DFT results

Calculations on bismuth copper oxyselenide (P4/nmm) with r²SCAN0 yield a calculated least direct gap of 2.15 eV.
Calculations on Sr-åkermanite (strontium magnesium disilicate) with revTPSS yield a calculated least direct gap of 4.99 eV.
With vdW-DF2, we obtain for bytízite (Cu3SbSe3) a calculated least direct gap of 0.64 eV.
Calculations on α-potassium hydrogen difluoride with PBE0 yield a calculated least direct gap of 9.97 eV.
With PBE0, we obtain for Ag2CrO4 (Pnma) a calculated least direct gap of 3.73 eV.
With G₀W₀@r²SCAN, we obtain for rock-salt rubidium chloride (Fm-3m) (after r2SCAN+rVV10 structural relaxation) a calculated least direct gap of 8.32 eV. In experiments on it, the band gap is 8.3 eV.
Calculations on CsLaP4O12 (P21) (on the r2SCAN structure) with DD-RSH-CAM with spin-orbit coupling yield a calculated least direct gap of 10.16 eV.
With G₀W₀@r²SCAN, we obtain for zinc gallate spinel (geometry: r2SCAN) a calculated least direct gap of 5.24 eV.
Calculations on CsCuS6 (P-1) (after r2SCAN+rVV10 structural relaxation) with an optimally tuned hybrid with spin-orbit coupling yield a calculated least direct gap of 2.55 eV. Measurements on CsCuS6 (P-1) find a band gap of 2.2 eV.
Calculations on rhombohedral chromium(III) bromide with HSEsol yield a calculated least direct gap of 3.20 eV. As measured, it has an optical gap of 1.48 eV (1.6 K, photoluminescence).
Calculations on CsTmCdTe3 (Cmcm) (after r2SCAN+rVV10 structural relaxation) with mBJ (remark: 4f levels left out) yield a calculated least direct gap of 2.26 eV. As measured, it has a band gap of 2.01 eV (orthorhombic).
Calculations on indium(I) iodide (Cmcm) (after r2SCAN+rVV10 structural relaxation) with r²SCANh yield a calculated least direct gap of 1.82 eV.